DFT results

compound, symmetry, theory, remark, result, expt.
NbMnCo2, Fm-3m, r²SCAN, -, net magnetic moment 1.51 μB per atom, -
Mo₂Ti₅C₃N₄, R3m, r²SCAN, "metallic, and in good metals electrons carry most of the heat", Debye mean of the sound speeds 6.43 km/s; highest sound speed in any direction 10.00 km/s; lowest sound speed in any direction 5.54 km/s; acoustic impedance of a polycrystal 61.3 MRayl; least lattice thermal conductivity at 300 K by Cahill's model 1.67 W/(m K), -
cotunnite-type tin dichloride, Pnma, optB86b-vdW, -, volume 25.9 Å³ per atom, volume = 26.49 Å³/atom (diffraction)
GaMn₃As₂, Cmcm, r²SCAN, -, formation energy -0.31 eV per atom, -
Os₂NaO₂Br₆, Immm, rev-vdW-DF2, -, formation energy -0.70 eV per atom, -
Al₂SrSiN₄, Pc, HSE06, -, calculated least direct gap 3.46 eV, -
Re₂La₅O₁₁, P1, r²SCAN, -, density 7.13 g/cm³; energy above competing phases 63 meV/atom; cohesive energy 6.76 eV/atom, -
FeMoO3, Pnma, r²SCAN+U, -, volume 10.9 Å³ per atom, -
Cr₃MnLi₄O₈, C2/m, r²SCAN+U, -, volume 8.8 Å³ per atom, -
Ni₅F₁₂, C2/m, r²SCAN+U, -, density 4.57 g/cm³; energy above competing phases 47 meV/atom; states at Fermi level 0.27 per eV per atom, -
Pb₃Tl₄Se₃S₂, R3̄m, r²SCAN+rVV10, -, density 8.11 g/cm³; energy above competing phases 14 meV/atom; cohesive energy 3.28 eV/atom, -
MnMgLa₂O₆, P2₁/c, GGA-PBE, -, formation energy -2.85 eV per atom, -
SnCaNaK, P4/nmm, r²SCANh, -, calculated least direct gap 1.50 eV; density 2.93 g/cm³, -
KLaPdO3, C2/m, r²SCAN, -, density 5.73 g/cm³; energy above competing phases -14 meV/atom, -
CrLiRbO₄, P6₃, r²SCAN+rVV10, -, bulk modulus 36 GPa, -
Nb₃Ta₂Si₃B, Cmcm, GGA-PBE, -, volume 14.8 Å³ per atom, -
UPSe, P4/nmm, r²SCAN+rVV10, -, volume 21.4 Å³ per atom, volume = 21.30 Å³/atom (diffraction)
Ni₂EuAs₂, I4/mmm, r²SCAN, -, formation energy -0.79 eV per atom, -
Cs3(OH)3·2H2O, Cm, HSE06, -, calculated band gap 5.82 eV, -
Mg₂AsN₃, Cc, HSE06, -, calculated least direct gap 3.58 eV; density 3.88 g/cm³, -
cesium orthomolybdate, Fddd, HSE06, -, calculated band gap 6.09 eV, -
Rh₃Mn₂As, P3̄m1, r²SCAN, -, calculated band gap 0.00 eV, -
HfHgSe₂, R3̄m, r²SCAN+rVV10, -, density 8.33 g/cm³; energy above competing phases 45 meV/atom; cohesive energy 4.32 eV/atom, -
ZnY₂BaO₅, Pnma, r²SCAN, -, formation energy -3.16 eV per atom, -